Simulation summary

crystal	space group	system	measured	theory	remark	result
ordered Ge0.5Si0.5O2	Cmmm	-	-	SevenNet-0 (machine-learned potential)	-	average volume per atom 8.9 A^3/atom
ordered Sn0.375Si0.125Ge0.5	P-43m	-	-	PBEsol	-	E_f 0.05 eV per atom
hexagonal InN (11-20)	-	5.4 Å thick film	InN (P63mc): electron affinity 5.8 eV (approximate value)	PBEsol+D3	-	electron affinity χ 4.76 eV
CrCdSTe (11-20)	P3m1	3.8 Å thick film	-	PBE	-	electron affinity χ 4.22 eV
PdAu	R-3m	(0001) biaxial strain ε = +0.8% (a {111} plane of the underlying cubic structure)	-	AM05	doubtful	density of electronic states g(E) within roughly 0.4 eV on either side of the Fermi level 0.681 states/eV per atom
Rh2CdSn	Fm-3m	neutral vacant Sn site (Va_{Sn}), 32-atom supercell	-	PBEsol	-	avg. 1NN radial relaxation around the defect (+ outward, − inward) 0.085 angstrom; largest atomic shift in the host crystal 0.125 angstrom
CuInSnGeO6	R3	-	-	MACE-MPA-0 (machine-learned potential)	-	Hill-averaged shear modulus G_H 46.60 GPa; VRH Young's modulus 124.3 GPa; second-order elastic constant C11 265.2 GPa; second-order elastic constant C12 132.2 GPa; second-order elastic constant C13 74.05 GPa; second-order elastic constant C33 132.3 GPa
epsilon-InSe	P-6m2	isolated sheet, 3-layer slab	InSe (layered, R3m): electron affinity 4.45 eV (few layers)	PBE+D3(BJ)	-	electron affinity χ 4.66 eV
TlPb	R-3m	-	-	LDA	-	average volume per atom 27.9 A^3/atom
SnSTe	-	isolated sheet	-	PBEsol	-	density of electronic states g(E) within roughly 0.4 eV on either side of the Fermi level 0.413 states/eV per atom
ordered W0.5Mo0.5N	Pnnm	-	-	PET-MAD-S 1.6 (machine-learned potential)	-	Hill-averaged shear modulus G_H 178.2 GPa; VRH Young's modulus 452.4 GPa
ordered In0.5Ga0.25Al0.25As0.75P0.25	Cm	-	-	PBEsol+D3	doubtful: it includes the strain energy of another functional's geometry	ΔE_mix vs. Cm In2GaAlAs4 and Cm In2GaAlP4 5.139 meV atom⁻¹
YTaO4	P21	-	YTaO4 (P2/c): volume 12.22 Å³/atom (diffraction)	MACE-MPA-0+D3(BJ) (machine-learned potential)	-	average volume per atom 12.0 A^3/atom
Al2NP	R3m	-	-	PBEsol	-	lowest optical phonon frequency at Γ (imaginary shown as negative) 147.5 1/cm
TiVCN	P4/mmm	neutral vacant N site (Va_{N}), 32-atom supercell	-	rev-vdW-DF2	-	density of electronic states g(E) within roughly 0.4 eV on either side of the Fermi level 0.565 states/eV per atom
stishovite (SiO2)	-	(110) slab, 15.0 Å thick film	SiO2 (amorphous): mean surface energy 0.259 J/m² (296 K, surface in air, HF solution calorimetry)	r2SCAN	doubtful: it includes the strain energy of another functional's geometry	specific surface energy 1.46 J/m²
NaMo3S3 (0001)	P63/m	11.1 Å thick film	-	PBE	-	specific surface energy 0.95 J/m²
ScB7N8	Cm	neutral vacant N site (Va_{N}) (site 7 of 8), 48-atom supercell	-	PBE	doubtful	total spin moment per cell 1 μ_B
SnHfO4 (110)	I41md	9.7 Å thick film	-	r2SCAN	-	average nearest-neighbor distance ⟨d_NN⟩ 2.008 angstrom; film thickness (nucleus to nucleus) 9.211 angstrom; shortest interatomic distance d_min 1.961 angstrom
ZrTi2N3	Immm	-	-	MACE-MPA-0 (machine-learned potential)	-	E_f -1.71 eV per atom
Al2InGa3Sb6	Cm	neutral Sb antisite on the Ga site (Sb_{Ga}) (site 2 of 2), 36 atoms per supercell, pure elements as reference	-	PBEsol+D3	doubtful: it includes the strain energy of another functional's geometry	E_form 1.59 eV
CdZn5O6	P3m1	neutral Zn vacancy (site 2 of 5), 36-atom cell, from the pure elements	-	PBE	-	E_form 5.16 eV
Cd2HgS3	P3m1	In at the Hg position (In_{Hg}) (site 2 of 2), 1 out of 6	-	r2SCAN	-	theoretical widest band gap in the vicinity of the Fermi level 0.714 eV; theoretical highest occupied to lowest unoccupied eigenvalue gap 0.000 eV
ordered HfS0.75Se1.25	Cm	-	-	MACE-MPA-0+D3(BJ) (machine-learned potential)	-	average volume per atom 23.0 A^3/atom